Computed values

Compound & Space group & System & experiment & Functional & V/N [Å³ per atom] \\
\hline
Li$_{3}$Ni$_{2}$Sc$_{3}$Sn$_{3}$ & P3m1 & - & - & DFT-r2SCAN & 17.0 \\
AgF$_{6}$GaTl$_{2}$ & R$\bar{3}$m & - & - & DFT-r2SCAN & 16.8 \\
Fe2TeO6 & P42/mnm & - & volume = 10.71 Å³/atom (diffraction) & r²SCAN+U & 10.8 \\
AlCuLa$_{2}$O$_{5}$ & P$\bar{6}$m2 & - & - & DFT-PBE & 15.8 \\
Li5AlS4 & P21/m & - & - & r²SCANh & 16.6 \\
AgFeO$_{3}$ & R$\bar{3}$c & - & - & DFT-r2SCAN & 10.3 \\
LiPO3 & C2/c & - & LiPO3 (P21/c): volume = 11.91 Å³/atom (diffraction) & DFT-HSE06 & 11.3 \\
F$_{6}$Li$_{2}$NiPd & I4/mmm & - & - & r²SCAN+U & 13.9 \\
CoO$_{2}$Tl & I$\bar{4}$2d & - & - & r²SCAN+rVV10 & 15.2 \\
H$_{2}$NiO$_{4}$Pt & Fdd2 & - & - & DFT-r2SCAN & 8.2 \\
B$_{4}$Ca$_{2}$Ni$_{5}$ & C2/m & - & - & DFT-r2SCAN & 11.9 \\
Cl$_{4}$Cu$_{3}$ & P2$_{1}$/c & - & - & DFT-r2SCAN & 20.7 \\
glaserite-type Cr$_{2}$K$_{3}$NaO$_{8}$ & - & - & volume = 15.96 Å³/atom (diffraction) & DFT-r2SCAN & 15.6 \\
ZrMnBe & Cmcm & no spin & - & DFT-r2SCAN & 13.4 \\
Al$_{2}$CdGeN$_{4}$ & I$\bar{4}$ & - & - & r²SCANh & 11.6 \\
lanthanum monotelluride & P6$_{3}$/mmc & - & LaTe (Fm-3m): volume = 33.32 Å³/atom (diffraction) & DFT-PBE & 34.5 \\
shandite-type Ni$_{3}$S$_{2}$Tl$_{2}$ & - & - & - & r²SCAN+rVV10 & 16.8 \\
Zn$_{4}$Si$_{2}$O$_{7}$(OH)$_{2}$·H$_{2}$O & Imm2 & - & volume = 11.48 Å³/atom (diffraction) & r²SCAN+rVV10 & 11.4 \\
Mo$_{3}$Nb$_{3}$Os$_{2}$ & R32 & - & - & DFT-r2SCAN & 16.2 \\
BaRh4Ge4 & I422 & no spin & - & DFT-r2SCAN & 19.0 \\
Ni5Ga3 & Pbam & no spin & Ni5Ga3 (Cmmm): volume = 11.92 Å³/atom (diffraction) & DFT-r2SCAN & 11.5 \\
AuB$_{2}$Li$_{2}$ & P$\bar{6}$m2 & - & - & DFT-r2SCAN & 11.4 \\
CuFe$_{2}$S$_{4}$Tl & Fmm2 & - & - & r²SCAN+rVV10 & 25.3 \\
molybdenum dioxide & R3m & - & MoO2 (P21/c): volume = 10.83 Å³/atom (diffraction) & DFT-PBE & 13.7 \\